First-principles data

We ran DFT (PBEsol) on orthorhombic caesium triiodide (Pnma) and found that its theoretical smallest direct gap is 1.824 eV. In the lab, CsI3 (Pnma) shows a band gap of 1.79 eV (single crystal). We ran HSE06 hybrid DFT on monoclinic InAlO3 (C2/m) and found that its theoretical smallest direct gap is 4.171 eV. We ran r2SCAN meta-GGA on monoclinic SnBiSbTe4 (C2/m) and found that its theoretical smallest direct gap is 0.558 eV. We ran HSE06@PBE on orthorhombic Mg2CdO3 (Immm) and found that its theoretical smallest direct gap is 4.107 eV. We ran PBE0@PBE on an atomically thin sheet of monoclinic GeSn2S3Se3 (Cm) (2 layers) and found that its theoretical smallest direct gap is 1.789 eV. We ran AM05 on K5Cl3Br2 (R-3m) and found that its theoretical smallest direct gap is 4.899 eV. We ran DFT (PBEsol) on a (010) surface slab of MgZn2O3 (about 15 Å thick ({110} on the underlying cubic axes)) and found that its theoretical smallest direct gap is 1.530 eV. We ran PBE0@PBE on the (11-20) surface of CuPt-ordered InGaP2 (R3m) (6.0 Å film) and found that its theoretical smallest direct gap is 2.055 eV. When bulk Ga0.5In0.5P (CuPt-ordered, R3m) is measured, the band gap is 1.85 eV (298 K, ordered alloy, smallest gap observed). When a (010)-oriented surface of baddeleyite-type titanium(IV) oxide (9.7 Å film) is calculated with DFT (PBE), the theoretical smallest direct gap is 1.945 eV. Measurements on bulk TiO2 (anatase, I41/amd) find a smallest direct gap of 3.98 eV (experiment quoted from earlier work). We ran HSE03 on a (11-20)-oriented surface of trigonal magnesium tin nitride (P3m1) (6.9 Å film) and found that its theoretical smallest direct gap is 1.149 eV. In the lab, bulk MgSnN2 (alloy, Fm-3m) shows a band gap of 2.3 eV. When a sheet of claudetite (As2O3) (P21/c) (2 layers) is calculated with HSE06@PBE, the theoretical smallest direct gap is 5.385 eV. Experimentally, bulk As2O3 (monoclinic, P21/c) has a band gap of 4.0 eV. When ferroelectric lithium metatantalate is calculated with DFT (PBEsol), the theoretical smallest direct gap is 3.725 eV. In experiments on it, the smallest direct gap is 4.9 eV (298 K). We ran HSE03 on the (11-20) surface of AlBN2 (R3m) (5.7 Å film) and found that its theoretical smallest direct gap is 3.466 eV. We ran DFT (PBE) on CuGaAsCl (Cc) and found that its theoretical smallest direct gap is 0.427 eV. We ran vdW-DF-C09 on a (11-20)-oriented surface of trigonal MgCdZnO3 (P3m1) (10.1 Å film) and found that its theoretical smallest direct gap is 1.199 eV. We ran PBE0@PBE on a (110)-oriented surface of rock-salt strontium monoselenide (8.8 Å film) and found that its theoretical smallest direct gap is 3.474 eV. In the lab, bulk SrSe (NaCl type, Fm-3m) shows a smallest direct gap of 4.47 eV (single crystal, 2 K, direct gap at X point). When a (100)-oriented surface of monoclinic Sr2MgB2O6 (C2/m) (4.0 Å film) is calculated with DFT (PBEsol), the theoretical smallest direct gap is 2.666 eV. Measurements on bulk Sr2MgB2O6 (C2/m) find an optical gap of 7.21 eV (single crystal, UV cut-off edge in transmission). When the (110) surface of MgWO4 (I41/amd) (9.5 Å film) is calculated with DFT (PBEsol), the theoretical smallest direct gap is 3.897 eV. Experiment gives MgWO4 (P2/c) an optical gap of 4.17 eV (at an unstated temperature, by ultraviolet–visible spectroscopy, on a sample made by solid-state reaction). We ran HSE06@PBE on a (110) surface slab of indium monoantimonide (about 12 Å thick, with P for the outermost Sb) and found that its theoretical smallest direct gap is 0.722 eV. When a (100)-oriented surface of tetragonal caesium lead bromide (I4/mcm) (8.3 Å film) is calculated with HSE06@PBE, the theoretical smallest direct gap is 3.378 eV. When a (100)-oriented surface of t-hafnium(IV) oxide (5.3 Å film) is calculated with HSE06@PBE, the theoretical smallest direct gap is 4.168 eV. Measurements on bulk HfO2 (phase not stated) find a smallest direct gap of 5.9 eV. When a (11-20)-oriented surface of rhombohedral PbSnSTe (R3m) (4.3 Å film) is calculated with HSE06 hybrid DFT, the theoretical smallest direct gap is 1.875 eV. We ran HSE06@PBE on a (110)-oriented surface of chalcopyrite silver selenogallate (6.4 Å film) and found that its theoretical smallest direct gap is 2.422 eV. As measured, bulk AgGaSe2 (chalcopyrite, I-42d) has a band gap of 1.8 eV (298 K). When a (001)-oriented surface of α-cristobalite silicon(IV) oxide (P41212) (12.4 Å film) is calculated with HSEsol, the theoretical smallest direct gap is 5.404 eV. Measurements on bulk SiO2 (P42/mnm) find an optical gap of 8.75 eV (single crystal, 290 K, optical absorption threshold).